First-principles data

Within r2SCAN+rVV10, CrNbSe$_{5}$ (P2$_{1}$/m) is found to have a mass per unit volume of 5.92 g cm⁻³, an energy relative to the most stable decomposition products of -10 meV/atom, a cohesive energy of 4.20 eV per atom and a density of states at the Fermi level of 0.23 per eV per atom.

Within r2SCAN+rVV10, a (001)-oriented surface of CdC$_{4}$N$_{2}$H$_{14}$Cl$_{4}$ (P2$_{1}$/c) (remark: about 0.3 eV less on a face of like energy) is found to have an electron affinity at the semilocal level of 3.28 eV and an ionization potential (semilocal DFT) of 7.37 eV.

Within DFT (r2SCAN), a (10$\bar{1}$1)-oriented surface of Na$_{3}$Pb$_{3}$Sc$_{2}$ (P6$_{3}$/mcm) is found to have a workfunction of 3.12 eV.

Within DFT (r2SCAN), CaIn$_{4}$Ni (Cmcm) is found to have a cell volume per atom of 22.4 A^3/atom. In experiments on it, the volume is 22.13 Å³/atom (diffraction).